| formula | space group | theory | calculated lowest direct bandgap [eV] | measured |
|---|---|---|---|---|
| rhombohedral LiW₂N₄H₃ | R3m, #160 | HSE06 | 1.87 | - |
| rhombohedral thallium indium disulfide | R3̄m, #166 | HSE06 | 1.86 | TlInS2 (layered, C2/c): smallest direct gap 2.58 eV (10 K, absorption and reflection spectroscopy) |